crystal  space group  case  observed  theory  calculated E_gap [eV]
Cd₂ZnTe₃  R3m, #160  -  -  HSE06  1.55
Mn₄Ni₄PtGa  R-3m, #166  -  -  r2SCAN  0.00
NaSiBO₄  P6₃, #173  -  -  r2SCAN  6.25
scheelite-type thorium orthogermanate  -  -  -  r2SCAN  4.88
α-Eu₂GeS₄  -  -  -  r2SCAN+rVV10  0.26
MoBr₂Cl  Fddd, #70  -  -  r2SCAN+U+rVV10  3.27
EuPd₂Sb  Fm-3m, #225  -  -  r2SCAN  0.00
LiN  Amm2, #38  no spin  -  r2SCAN  0.00
Sr₂BiO₂(AsO₄)  Cmc2₁, #36  -  -  r2SCAN  3.56
CaThSe₃  R-3, #148  -  -  HSE06  3.36
Li₂PtO₆H₆  P-31m, #162  -  -  HSE06  4.09
Rb2NaLuBr6  P21/c  -  -  HSE06  5.85
Na2CrCl4  P21/c  -  -  r2SCAN+rVV10  1.34
AuScO₂  P6₃/mmc, #194  -  -  HSE06  3.01
SiB₃ (triboron silicide)  P2/m, #10  -  SiB3 (Imma): band gap 2.0 eV (diffuse reflectance)  DD-r2SCANH  2.09
RbMgSb  P4/nmm, #129  -  -  PBE  1.09